First-principles data

Ag2AuTl2In4 (I4/mmm) / r2SCAN meta-GGA / E_form -0.08 eV atom⁻¹
KCrP2S7 (C2) / DFT (PBE) / crystallographic density Dx 2.27 g cm⁻³ / atomisation energy per atom 3.60 eV atom⁻¹
LiBe4B3N6 (P-3m1) / r2SCAN meta-GGA / V/N 7.0 Å³/atom
rhombohedral WRuLiO6 (#146) / r2SCAN meta-GGA / magnetic moment per atom 0.00 Bohr magnetons per atom
hexagonal GaAgLu (#189) / r2SCAN meta-GGA / G 44 GPa / elastic modulus 115 GPa
CsVH3 (P63/mmc) / r2SCAN+rVV10 / highest magnetic moment on any atom 1.68 μB / saturation magnetic polarisation Js 0.00 T / lowest energy among non-FM spin configurations, referenced to FM -304 meV per magnetic atom
hexagonal Rh5B4 (#194) / r2SCAN meta-GGA / crystallographic density Dx 9.57 g cm⁻³ / atomisation energy per atom 6.19 eV atom⁻¹ / density of states at the Fermi energy 0.43 per eV per atom; vs measured: density 9.6 g/cm³ (hexagonal, theoretical density)
tetragonal Ag2BaGeS4 (#121) / r2SCAN+rVV10 / V/N 23.2 Å³/atom; vs measured: volume 23.36 Å³/atom (diffraction)